Bulk modulus: theory against experiment

hcp Re (P63/mmc). Calculations give 401.1 GPa with GGA-PBEsol, 406 GPa with HSE and 388 GPa with r²SCAN. In the lab it is 372 GPa (hcp).

AlB2-type TiB2. Calculations give 280 GPa with DFT-LDA, 253 GPa with GGA-PBE and 265.6 GPa with GGA-PBEsol. Experiment gives 260 GPa (powder, high-pressure X-ray diffraction) and 256 GPa (hexagonal, from single-crystal elastic constants).

orthorhombic perovskite ScAlO3. Calculations give 205 GPa with GGA-PBE, 229 GPa with HSE and 219 GPa with GGA-PBEsol. Measurements give 232 GPa (orthorhombic perovskite, 298 K) and 218 GPa (isothermal equation of state from diffraction to 5.2 GPa).

D022 TiAl3 (I4/mmm). Calculations give 115.9 GPa with DFT-LDA, 115.7 GPa with r²SCAN and 106 GPa with GGA-PBE. Measurements give 105.6 GPa (tI8, polycrystal, average of single-crystal constants) and 97 GPa (ultrasonic pulse echo).